Calculated properties

orthorhombic Cs2CdTe2 (cesium cadmium telluride) (Ibam) by LAK → calculated band-gap energy 2.39 eV
hexagonal Hf2As (hafnium arsenide) (P-62m) by DFT (PBEsol) → minimum optical phonon frequency ω_min at the Γ point (imaginary modes negative) -65.59 cm⁻¹
Pu2Ni2Sn (P4/mbm) by HSE06 hybrid DFT (remark: not the ground state) → magnetization M 2.05 μB per atom
orthorhombic MgMoO4 (magnesium molybdate) (Cmcm), neutral O_i defect, 36-atom cell, from the pure elements by HSE06 hybrid DFT → ΔEf 1.52 eV
tetragonal Nb5Se4 (niobium selenide) (I4/m), Ag_Nb defect (7-fold site), 1 in 15 by HSE06 hybrid DFT → energy of substitution 1.70 eV
Ta2Se3 (P21/m), (110) surface, 8.9 Å film by r²SCAN+SOC → calculated lowest direct band-gap energy E_dir 0.317 eV
tetragonal Hf2FeIr2CuGa2 (P-4m2) by rVV10 (remark: doubtful: it includes the strain energy of another functional's geometry) → E_form -0.49 eV per atom
monoclinic Ti5Nb5Mo2 intermetallic (C2/m), neutral v_Ti defect (next to 6 Mo, 6 Nb and 2 Ti), 36-atom cell, from the pure elements by r²SCAN+D3(BJ)-ATM → ΔEf 3.12 eV
orthorhombic LaMn2SiN (Cmcm), (100) surface, 7.6 Å film by DFT (PBEsol) (remark: not the ground state) → density of states within about 0.2 eV of the Fermi energy 0.702 states/eV per atom, spin polarization near the Fermi level 0.15 %, largest local spin magnetic moment μ_spin 2.142 μB
RbCuC2 (P42/mmc), neutral C vacancy, 32-atom cell, from the pure elements by AM05 (remark: doubtful: it includes the strain energy of another functional's geometry) → ΔEf 3.59 eV
orthorhombic CuTa2O6 (copper(II) tantalate) (Imm2) by r²SCAN+D3(BJ)-ATM (remark: doubtful: it includes the strain energy of another functional's geometry) → E_form -2.51 eV per atom
Sc3Ru2In3 (P-62m), Ga substituting for In, 1 in 9 by r2SCAN meta-GGA → density of states within about 0.4 eV of the Fermi energy 0.652 states/eV per atom
tetragonal Ru2NiAl2 intermetallic (I4mm), (110) surface, 6.2 Å film by HSE06 hybrid DFT → density of states within about 0.2 eV of the Fermi energy 0.454 states/eV per atom
tetragonal LaHfRh2 intermetallic (P4/mmm), (110) surface, 4.6 Å film by HSE06 hybrid DFT (remark: doubtful) → density of states within about 0.2 eV of the Fermi energy 0.549 states/eV per atom
VCu2 (I4/mmm) by MS-PBEl (remark: doubtful: it includes the strain energy of another functional's geometry) → E_form 0.07 eV per atom
hexagonal BaMgAu intermetallic (P-6m2), neutral C_i defect, 24-atom cell by HSE06 hybrid DFT → density of states within about 0.4 eV of the Fermi energy 0.538 states/eV per atom
TiAuZn2 (F-43m), (110) surface, 4.4 Å film by PBEsol+DMFT → largest long-lived d-shell local moment in the paramagnetic state 0.599 μB, maximum instantaneous local moment of a d shell 1.841 μB, ratio of the quasiparticle effective mass to the band mass 1.436
MnPdCo5Ni (Amm2) by DFT (PBEsol) → magnetization M 1.50 μB per atom
Ba2NiP (R3m), (11-20) surface, 8.2 Å film by DFT (PBEsol) → surface energy 0.55 J/m^2
trigonal Y2H2ClI3 (P3m1), Se_Cl defect, 1 in 4 by DFT-LDA (remark: doubtful: the moment doesn't fit the electron count, so bands are partly filled on this k-mesh) → calculated largest Eg near the Fermi energy 2.637 eV, calculated HOMO-LUMO energy gap ΔEHL 0.000 eV
trigonal CsRhSe2 (cesium rhodium selenide) (P-3m1), (11-20) surface, 9.7 Å film by HSE06 hybrid DFT → calculated band-gap energy 1.04 eV
trigonal In4NP3 (P3m1), neutral v_P defect (site 1 of 3), 32-atom cell, from the pure elements by r²SCAN+D4 → ΔEf 2.43 eV
monoclinic Ga5AlP4As2 (Cm), (010) surface, 5.8 Å film by optB88-vdW → electron affinity 5.02 eV
orthorhombic NbGeTe4 (Cmc21) by HSE06+D3(BJ) (remark: doubtful: it includes the strain energy of another functional's geometry) → E_form -0.27 eV per atom
monoclinic Ni4Au2Ag3 intermetallic (C2/m) by HSE06 hybrid DFT (remark: doubtful: it includes the strain energy of another functional's geometry) → E_form 0.04 eV per atom
tetragonal PdTeI (P42/mmc), (001) surface, 11.2 Å film by HSE12 → electron affinity 5.46 eV
Ga2PAs (Pmc21) by GW (G0W0@r²SCAN) → calculated band-gap energy 1.84 eV; vs experiment: Ga2PAs (alloy, F-43m): band gap 2.0 eV (300 K)
scheelite calcium tungstate, Mg_Ca defect, 10% Mg by HSE06 hybrid DFT → lattice constant a 5.245 Å, c-axis lattice parameter 11.29 Å, avg. dopant–NN distance (8 neighbors) 2.374 Å, volume change per atom -1.600 %
Na3AuO2 (P42/mnm) by HSE06 hybrid DFT → V/N 18.0 Å^3/atom; vs experiment: volume 17.97 Å³/atom (diffraction)
Ag2Cu5 (R-3m), (11-20) surface, 6.7 Å film by HSE06 hybrid DFT → calculated band-gap energy 0.00 eV
tetragonal CsTl2NbTe4 (cesium thallium niobium telluride) (I-42m), (100) surface, 8.2 Å film by HISS → E_vac − E_VBM 5.95 eV
rhombohedral Ge4C (R-3m), (11-20) surface, 7.4 Å film by r2SCAN meta-GGA → mean nearest-neighbor separation 2.141 Å, film thickness t from the outermost nuclear positions 6.727 Å, separation of the closest pair of atoms 1.885 Å